[r²SCAN] SrCa2IrO5 (No. 71): computed minimum direct band gap = 0.24 eV
[r²SCAN] Pr2Ru2O7 (Fd-3m) (remark: 4f levels left out): computed minimum direct band gap = 0.22 eV; vs lab value: band gap 0.25 eV (at an unstated temperature, from the optical conductivity)
[HSE] Ca2AlNbO6 (No. 87): computed minimum direct band gap = 4.92 eV, computed fundamental gap including spin–orbit effects = 4.86 eV
[HSE] HgCo(SeCN)4 (I-4): computed minimum direct band gap = 3.37 eV, computed fundamental gap including spin–orbit effects = 3.13 eV
[HSE] Cr2TiO5 (Cmcm): computed minimum direct band gap = 3.09 eV
[HSE] Ba2YBiO6 (No. 12): computed minimum direct band gap = 3.74 eV, computed fundamental gap including spin–orbit effects = 3.79 eV, computed direct gap Eg,dir with spin-orbit coupling included = 3.79 eV
[HSE] kieserite (MgSO4·H2O): computed minimum direct band gap = 7.67 eV, computed fundamental gap including spin–orbit effects = 7.67 eV
[HSE] Fr2Tl3Br5 (No. 12): computed minimum direct band gap = 3.62 eV, computed fundamental gap including spin–orbit effects = 3.42 eV, computed direct gap Eg,dir with spin-orbit coupling included = 3.43 eV